Computed values

As measured, undoped AgAlO2 (Pna21) has a band gap of 2.83 eV. We ran evGW0@PBEsol on Au substituting for Ag in AgAlO2 in P63/mmc (1 in 8) and found that its computed widest gap near the Fermi level is 2.362 eV and its computed gap between filled and empty levels is 2.362 eV.
When boron on the silicon site in Cu2ZnSiS2Se2 in Fmm2 (sublattice concentration 1/4) is calculated with HSE, the computed widest gap near the Fermi level is 2.040 eV and the computed gap between filled and empty levels is 0.000 eV.
We ran HSE on niobium on the hafnium site in MnHfF6 in R-3 (sublattice concentration 1/4) (remark: doubtful) and found that its computed widest gap near the Fermi level is 2.334 eV.
We ran r2SCAN0 on bromine on the chlorine site in RbRuCl6 in R-3m (sublattice concentration 1/24) and found that its computed widest gap near the Fermi level is 2.586 eV, its computed gap between filled and empty levels is 2.586 eV, its net spin moment of the cell is 0.000 μB and its largest spin moment on one atom is 2.136 μB.